First-principles data

Calculations on CoNb8N9 in P-6m2 (double counting: following, bands: pbesol, kelvin: 600) with PBEsol+DMFT at 600 K yield a magnetic-ion contribution to the states at the poorer edge of the DMFT gap (0 if there is no gap or a wide band sets it) of 0.00 %. Calculations on trigonal CoRhZrTe6 in No. 162 with r2SCAN+rVV10 yield a ρ_calc of 7.36 g/cm3, an energy relative to competing phases of 32 meV/atom, a cohesive energy of the solid of 4.08 eV atom⁻¹ and a DOS(E_F) of 0.48 per eV per atom. With DFT-r2SCAN, we obtain for the (112) surface of tetragonal ThCo2 in No. 141 a work function Φ of 3.6 eV. Calculations on hexagonal MoP2 in No. 194 with r2SCAN+rVV10 yield a formation energy per atom of -0.5 eV atom⁻¹. Calculations on orthorhombic Cs3Sm7Te12 in No. 31 with HSEsol yield a volume of 39 A^3/atom. Calculations on rhombohedral Ba2ThSnO6 in No. 148 with DFT-r2SCAN yield a ρ_calc of 7.38 g/cm3, an energy relative to competing phases of 28 meV/atom and a cohesive energy of the solid of 6.09 eV atom⁻¹. With DFT-r2SCAN, we obtain for perovskite MnVO3 in Pnma a formation energy per atom of -2.4 eV atom⁻¹. Calculations on trigonal InWO in No. 147 with DFT-r2SCAN yield a formation energy per atom of -1.0 eV atom⁻¹. Calculations on trigonal WCu in No. 147 with DFT-r2SCAN yield a magnetization M of 0.0 μB/atom. With DFT-r2SCAN, we obtain for monoclinic Ba2MoSnAs4 in No. 8 a formation energy per atom of -0.7 eV atom⁻¹. Calculations on rhombohedral NdCoO3 in No. 167 (spin polarization neglected) with r2SCAN+U yield a volume of 11 A^3/atom. Measurements on NdCoO3 (Pm-3m) find a volume of 10.72 Å³/atom (diffraction). With DFT-r2SCAN, we obtain for tetragonal Cs2Au2Sn in No. 122 a ρ_calc of 6.86 g/cm3, an energy relative to competing phases of -19 meV/atom and a cohesive energy of the solid of 2.70 eV atom⁻¹.